When NaCrSe2 in R-3m (+1.5% shear strain between [0001] and [1-100]) is calculated with PET-OMat-S (machine-learned potential), the min. optical phonon freq. at Γ (imag. as negative) is 110.0 cm⁻¹.

We ran HSE on pyrargyrite (Ag3SbS3) (at 0.5 GPa) and found that its calculated minimum direct band gap is 2.284 eV.

When CdSn4S5 in I4/mmm (+0.75% biaxial strain in the (001) plane) is calculated with vdW-DF-C09, the strain energy Es is 1.183 meV atom⁻¹ and the average in-plane stress (tensile positive) is 1.069 GPa.

When Sn2CO6 in C222, orthorhombic is calculated with GGA-PBE, the D_calc is 3.789 g/cc, the ⟨dNN⟩ is 1.641 Å, the lattice parameter along the a axis is 5.465 Å, the b is 9.142 Å, the cell parameter along the c axis is 6.059 Å and the mean distance d_avg of the 4 nearest atoms from the Sn site is 1.950 Å.

We ran PBEsol+D3(BJ) on SnP3 in R-3m, rhombohedral (at 2 GPa) and found that its electronic density of states near the Fermi level (within about 0.2 eV) is 0.222 states/eV per atom.

When quartz-type GaPO4 (+2% biaxial strain in the (0001) plane) is calculated with PBE+D3(BJ), the calculated band gap Eg is 4.24 eV. As measured, unstrained GaPO4 (P3121) has a band gap of 7.1 eV.

We ran GGA-PBEsol on CuNi2Co in P2/m, monoclinic (-1.2% biaxial strain in the (010) plane) (remark: doubtful) and found that its average in-plane stress (tensile positive) is -5.340 GPa.

We ran PBE+D3(BJ) on Hg2AsI in R3m, rhombohedral and found that its electronic density of states near the Fermi level (within about 0.2 eV) is 0.084 states/eV per atom.